Calculated properties

Crystal & Space group & Case & Functional & Result & experiment \\
\hline
calcium zinc oxysulfide & P6$_{3}$mc & - & r2SCANh & ΔE$_{f}$ -2.12 eV/atom & - \\
Cl6 Cu1 Fe1 & P2/m & element: Fe & DFT (r2SCAN) & range of ⁵⁷Fe Mössbauer isomer shifts across sites 0.00 mm/s; ΔE$_{Q}$(⁵⁷Fe) 0.04 mm/s & - \\
rutile tin dioxide & - & - & r2SCANh & calculated energy gap 2.79 eV & band gap = 3.6 eV (300 K, optical) \\
F6 K2 Mg1 Pd1 & Pmma & - & DFT (r2SCAN) & net spin moment 0.00 μB per atom & - \\